DFT results

As measured, AlN (P63mc) has an electronic permittivity of 4.6 and a refractive index of 2.2 (wurtzite, 300 K). GGA-PBE gives wurtzite aluminum nitride (P6_3mc, no. 186) a mean electronic relative permittivity of 4.543, a long-wavelength refractive index (mean over directions) of 2.131 and a birefringence (extraordinary less ordinary index) of 0.051.

Experimentally, HfO2 (phase not stated) has an electronic permittivity of 4 (refractive index squared) and a refractive index of 1.95 (infrared). GGA-PBEsol gives HfO2 (hafnium oxide) (P4_2/nmc, no. 137) a mean electronic relative permittivity of 4.988, a long-wavelength refractive index (mean over directions) of 2.233 and a birefringence (extraordinary less ordinary index) of -0.115.

GGA-PBEsol predicts that BiCu4LiO4 (C2, no. 5) (remark: doubtful) has a mean electronic relative permittivity of 8.746.

GGA-PBE gives CdZnS2 (P-4m2) (on the lattice of CdZnSe2) (remark: doubtful) a mean electronic relative permittivity of 6.574 and a long-wavelength refractive index (mean over directions) of 2.564.

GGA-PBE gives MgSnN2 (magnesium tin nitride) (I-42d, no. 122) (remark: doubtful) a mean electronic relative permittivity of 6.525 and a long-wavelength refractive index (mean over directions) of 2.554.

Experimentally, SiO2 (amorphous) has a refractive index of 1.46 (glass). Experimentally, SiO2 (phase not stated) has an electronic permittivity of 2.37. Experimentally, SiO2 (quartz, P3121) has a size of the birefringence of 0.009 (amethyst quartz). GGA-PBEsol gives SiO2 (silica) (P2_13, no. 198) a mean electronic relative permittivity of 2.213, a long-wavelength refractive index (mean over directions) of 1.488 and a birefringence (extraordinary less ordinary index) of 0.000.

LDA predicts that GaAlP2 (P-4m2) (+1% biaxial strain in the (001) plane) has a mean electronic relative permittivity of 9.888 and a long-wavelength refractive index (mean over directions) of 3.145.

GGA-PBE predicts that Sn2GeSiO8 (Cmmm, no. 65) (remark: doubtful) has a mean electronic relative permittivity of 4.494.

When BiOBr (layered BiOBr, P4/nmm) is measured, the refractive index is 2.2 (nanostructure, at 1550 nm, in the basal plane, spectral ellipsometry). r2SCAN+D4 gives BiOBr (bismuth oxybromide) (Pnma, no. 62) ((001) in-plane biaxial strain of +1.5%) a mean electronic relative permittivity of 5.646 and a long-wavelength refractive index (mean over directions) of 2.376.

GGA-PBE gives ZnCdTe2 (P-4m2, no. 115) ((001) in-plane biaxial strain of -1%) (remark: doubtful) a mean electronic relative permittivity of 9.308 and a long-wavelength refractive index (mean over directions) of 3.051.

Measurements on unstrained AlAs (sphalerite, F-43m) find an electronic permittivity of 8.16 (extrapolated to high frequency). Measurements on unstrained AlAs (zincblende, F-43m) find a refractive index of 3.2 (298 K). GGA-PBE predicts that AlAs (aluminum arsenide) (F-43m, no. 216) (constrained to the AlP lattice) has a mean electronic relative permittivity of 8.965, a long-wavelength refractive index (mean over directions) of 2.994 and a birefringence (extraordinary less ordinary index) of 0.000.

GGA-PBEsol gives TiGeO4 (P-421m) (on the lattice of HfGeO4) (remark: doubtful) a mean electronic relative permittivity of 6.709 and a long-wavelength refractive index (mean over directions) of 2.590.

GGA-PBE gives TiZrBa2O6 (Fm-3m, no. 225) (at p = 15 GPa) a mean electronic relative permittivity of 5.596.

As measured, MgWO4 (P2/c) has a refractive index of 2.0478 (at 633 nm, middle principal value, prism coupler). GGA-PBEsol predicts that MgWO4 (magnesium tungstate) (I4_1/amd, no. 141) has a mean electronic relative permittivity of 3.435, a long-wavelength refractive index (mean over directions) of 1.853 and a birefringence (extraordinary less ordinary index) of 0.033.

LDA predicts that AuBr (P42/ncm) has a mean electronic relative permittivity of 6.674 and a long-wavelength refractive index (mean over directions) of 2.583.

GGA-PBE predicts that InSc2BN4 (P3m1, no. 156) (remark: doubtful) has a mean electronic relative permittivity of 7.390 and a long-wavelength refractive index (mean over directions) of 2.719.

When unstrained TiO2 (anatase, I41/amd) is measured, the electronic permittivity is 6.25 (single crystal, from square of refractive index) and the refractive index is 2.6 (at 589 nm, natural mineral). GGA-PBEsol predicts that anatase titanium dioxide (I4_1/amd, no. 141) (+1% uniaxial deformation along [110]) has a mean electronic relative permittivity of 6.738 and a long-wavelength refractive index (mean over directions) of 2.596.

r²SCAN gives Hf2ZrN4 (R3m, no. 160) a mean electronic relative permittivity of 8.345 and a long-wavelength refractive index (mean over directions) of 2.889.

PBE+D3(BJ) predicts that Sn2S3Se (P3m1, no. 156) (at p = 1.5 GPa) (remark: doubtful) has a mean electronic relative permittivity of 10.01.

As measured, Li3N (P6/mmm) has a refractive index of 2.12 (at 589 nm). GGA-PBEsol predicts that α-lithium nitride (remark: doubtful) has a mean electronic relative permittivity of 5.979 and a long-wavelength refractive index (mean over directions) of 2.445.

Experimentally, unstrained NaOH (orthorhombic, Cmcm) has a refractive index of 1.457 (at 589 nm, least principal value). PBE+D4 gives monoclinic sodium hydroxide (P2_1/m, no. 11) ((001) in-plane biaxial strain of +1%) a mean electronic relative permittivity of 2.396 and a long-wavelength refractive index (mean over directions) of 1.548.

GGA-PBEsol gives ZnCa2N2 (I4/mmm, no. 139) (constrained to the Sr2ZnN2 lattice) (remark: doubtful) a mean electronic relative permittivity of 6.231 and a long-wavelength refractive index (mean over directions) of 2.496.

In experiments on unstrained KNbO3 (Amm2), the electronic permittivity is 4.5 (single crystal, at 1060 nm, square of refractive index at 1.06 um) and the refractive index is 2.33 (at 633 nm). In experiments on unstrained KNbO3 (orthorhombic, Amm2), the size of the birefringence is 0.1789 (single crystal, at 532 nm). GGA-PBE gives KNbO3 (P4mm) (+0.75% biaxial strain in the (001) plane) a mean electronic relative permittivity of 6.022, a long-wavelength refractive index (mean over directions) of 2.454 and a birefringence (extraordinary less ordinary index) of -0.105.

As measured, unstrained BaTiO3 (orthorhombic, Amm2) has a refractive index of 2.395 (at 589 nm, least principal value). As measured, unstrained BaTiO3 (tetragonal perovskite, P4mm) has an electronic permittivity of 5.3 (single crystal, ellipsometry). LDA gives orthorhombic perovskite barium titanate ((001) in-plane biaxial strain of +1%) a mean electronic relative permittivity of 5.596 and a long-wavelength refractive index (mean over directions) of 2.366.